Simulation summary

Within r2SCANh, Ba2CuTeO6 [C2/m] is found to have a volume of 14.1 Å³/atom. Measurements on Ba2CuTeO6 (I4/m) find a volume of 13.50 Å³/atom (diffraction). Within vdW-DF-cx, chalcopyrite zinc silicon diphosphide is found to have an elastic constant C33 of 139 GPa, an elastic constant C44 of 70.9 GPa and an elastic constant C66 of 69.0 GPa. Within PET-OMat (a learned potential that was trained on PBE), at its own relaxed structure and not DFT's, Ru2MnGe [Fm-3m] is found to have a formation energy of -0.24 eV/atom. Within r2SCAN+rVV10 with independent particles and G0W0's gap, galena (PbS) [Fm-3m] (on the r2SCAN+rVV10 structure) (remark: at long wavelengths) is found to have a refractive index of 3.65 and a birefringence of 0.000. As measured, it has a refractive index of 3.9 (at 589 nm). SrHI₃O₉ [P2₁/c, no. 14] was studied in HSE06, where its computed least direct gap equals 4.75 eV. Within PBE, orthorhombic dicalcium germanide is found to have a lattice constant a of 7.671 Å, a lattice constant b of 4.856 Å and a lattice constant c of 9.084 Å. As measured, Ca2Ge (Pnma) has a = 7.734, b = 4.834, c = 9.069 Å (diffraction, on the paper's own axes). α-elemental tantalum was studied in rev-vdW-DF2, where its longitudinal speed of sound equals 4.15 km/s, its transverse speed of sound equals 1.97 km/s and its Debye temperature equals 251 K. In experiments on it, the longitudinal speed of sound is 4159 m/s (293 K), the transverse speed of sound is 2.031 km/s (298 K, quasi-isotropic) and the Debye temperature is 247 K (bcc, 0 K). Within HSE06+D3, 211 MAX phase chromium aluminium carbide is found to have a lattice constant a of 2.831 Å and a lattice constant c of 12.848 Å. As measured, it has a = 2.86, c = 12.82 Å (H phase). rock-salt YS [Fm-3m] was studied in PBEsol, at 300 K with vibrations, on the crystal relaxed again in that, where its volume equals 20.6 Å³/atom. Experiment gives it a volume of 20.65 Å³/atom (diffraction). Within r2SCANh, K2Hg(CN)4 [Fd-3m] is found to have a bulk modulus of 17 GPa. Cs2CrO4 [Pnma] was studied in vdW-DF2, where its volume equals 22.6 Å³/atom. When it is measured, the volume is 20.71 Å³/atom (diffraction). Within vdW-DF2, half-Heusler GdPdBi is found to have a formation energy of -0.89 eV/atom. Within r2SCAN, fluorite-type plumbous fluoride is found to have an elastic constant C33 of 113 GPa, an elastic constant C44 of 23.1 GPa and an elastic constant C66 of 23.1 GPa. Experimentally, it has a C44 of 24.52 GPa (cubic, single crystal). TlAgTe2 [I-4m2] was studied in vdW-DF2, where its formation energy equals -0.07 eV/atom. Experimentally, TlAgTe2 (I-4m2) has a formation enthalpy of -71.51 kJ/mol (298 K, EMF). Within HSE06, grossite monocalcium dialuminate is found to have a lattice constant a of 12.866 Å, a lattice constant b of 8.884 Å and a cell angle β of 106.47 degrees. Measurements on it find a = 12.894, b = 8.89, c = 5.449 Å (powder, X-ray diffraction, on the paper's own axes). Within r2SCAN, rutile chromium(IV) oxide is found to have a cohesive energy of 5.23 eV per atom. Experiment gives it a cohesive energy of 5.16 eV per atom. monoclinic double perovskite Sr₂InNbO₆ was studied in PBE0, where its computed least direct gap equals 6.27 eV. D022 VNi₃ was studied in optB86b-vdW, where its lattice constant a equals 3.503 Å and its lattice constant c equals 7.155 Å. In the lab, it shows a = 3.542, c = 7.173 Å (D022). Within r2SCANh, TaNi3 [P21/m] is found to have a spin moment of Ni of 0.00 μB. Within optB88-vdW, chalcopyrite copper thiogallate [I4̄2d, no. 122] is found to have an elastic constant C33 of 105 GPa, an elastic constant C44 of 47.4 GPa and an elastic constant C66 of 48.3 GPa. kyawthuite (BiSbO4) [C2/c] was studied in HSE06 (remark: of the electrons alone, at long wavelengths), where its refractive index equals 2.15 and its birefringence equals 0.115. Within r2SCAN0, YNiC₂ (yttrium nickel carbide) [Amm2, no. 38] is found to have a Debye temperature of 632 K. Experimentally, YNiC2 (Cm) has a Debye temperature of 620 K (polycrystal, calorimetric, relaxation calorimetry). perovskite potassium trifluoromagnesate [Pm3̄m, no. 221] was studied in LDA, where its computed least direct gap equals 7.77 eV. Within vdW-DF2, sulvanite-type copper niobium sulfide is found to have a volume of 23.1 Å³/atom. Measurements on it find a volume of 20.80 Å³/atom (294 K, diffraction). ZnCr2Se4 [Fd-3m] was studied in PBE, where its formation energy equals -0.59 eV/atom. A15 V3Si [Pm-3n] was studied in B3LYP, where its elastic constant C33 equals 263 GPa, its elastic constant C44 equals 39.9 GPa and its elastic constant C66 equals 39.9 GPa. Measurements on V3Si (Pm-3n) find a C44 of 81 GPa (A15). fluorite cadmium difluoride [Fm3̄m, no. 225] was studied in PBE0, where its static dielectric constant equals 8.8. Experimentally, it has a static permittivity of 8.3 (fluorite). Within rVV10, CuCd(SeO₃)₂ [P2₁/c, no. 14] (remark: in its own antiferromagnetic order) is found to have a magnetic moment of 0.00 μB/atom. 1T-palladium ditelluride was studied in revTPSS, where its formation energy equals -0.32 eV/atom. When PdTe2 (P-3m1) is measured, the formation enthalpy is -75.75 kJ/mol (298.15 K, solution calorimetry). Within r2SCAN, Cs3Sb2Br9 [P-3m1] is found to have a lattice constant a of 7.983 Å. Measurements on Cs3Sb2Br9 (P-3m1) find a = 7.902, c = 9.712 Å (layered vacancy-ordered perovskite, 300 K, powder XRD). Within optB88-vdW, 3C-gallium monophosphide is found to have a lattice constant a of 5.506 Å. In the lab, it shows a = 5.45 Å (zincblende, table headed low temperature). Within revTPSS, W₅B₂₁ (tungsten boride) [P6₃/m, no. 176] is found to have a bulk modulus of 297 GPa.